DFT results

Within DFT (PBEsol), In5GaAl2N4P4 (space group Pm) is found to have a formation energy per atom of -0.22 eV/atom.

Within MACE-MPA-0 (machine-learned potential), 27H-carborundum is found to have an atomic volume of 10.6 Å^3/atom. Experiment gives SiC (27-layer polytype, R3m) a volume of 10.34 Å³/atom (diffraction).

Pb2STe (space group R3m, No. 160) (38% unlike-species pairs, R3m ordering) was studied in HSE06 hybrid DFT, where its total energy with respect to the R-3m configuration with 25% unlike-atom pairs equals -0.243 meV atom⁻¹.

GaAl4N5 (space group I-4) (+3% uniaxial strain along [110], other dimensions held) was studied in DFT (PBEsol), where its mean nearest-neighbour distance equals 1.911 Å, its shortest Ga–X distance (X in the first shell) equals 1.965 Å and its distance from Ga to its farthest first-shell neighbor equals 1.980 Å.

Within SevenNet-l3i5 (machine-learned potential), Ag4Ni (space group Immm, No. 71) is found to have a modulus of rigidity (Hill average) of 32.49 GPa, a polycrystalline Young's modulus (Hill) of 89.02 GPa, an isotropic Poisson ratio (VRH) of 0.370, a v_L (polycrystal) of 4.030 km/s, a polycrystalline transverse sound velocity of 1.830 km/s and a Debye temperature (elastic) of 239.9 K.

BaBi2 (space group Fd-3m, No. 227) was studied in HSE06 hybrid DFT (remark: doubtful), where its energy relative to the P21/m phase equals 114.1 meV atom⁻¹.

Within r2SCAN meta-GGA, AgCd2MgTe4 (space group Ama2, No. 40) is found to have a calculated bandgap energy of 0.00 eV.

B2GaO6Sc (space group R-3, No. 148) was studied in SevenNet-0 (machine-learned potential), where its elastic modulus C44 equals 67.83 GPa, its isotropic Poisson ratio (VRH) equals 0.288, its v_L (polycrystal) equals 8.168 km/s, its polycrystalline transverse sound velocity equals 4.460 km/s and its Debye temperature (elastic) equals 697.3 K.

Within rMS-RPBEl, AlB2 (space group P6/mmm) (+1.2% shear strain between [11-20] and [1-100]) is found to have a density of states N(E) averaged over approximately E_F ± 0.2 eV of 0.126 states/eV per atom, an energy difference ΔE with respect to the unstrained lattice of 0.926 meV atom⁻¹ and a stress in shear of 2.772 GPa.

Within HSE06 hybrid DFT, La5Sb6Sc (space group C2/m, No. 12) is found to have a calculated bandgap energy of 0.00 eV.

O6S2SeYb6 (space group P-31m, No. 162) was studied in r2SCAN50 (remark: 4f levels left out), where its calculated smallest direct gap equals 6.307 eV.

HgMg5STe5 (space group Pmm2, No. 25) was studied in r2SCAN+D3(BJ) (remark: doubtful: it includes the strain energy of another functional's geometry), where its formation energy per atom equals -0.98 eV/atom.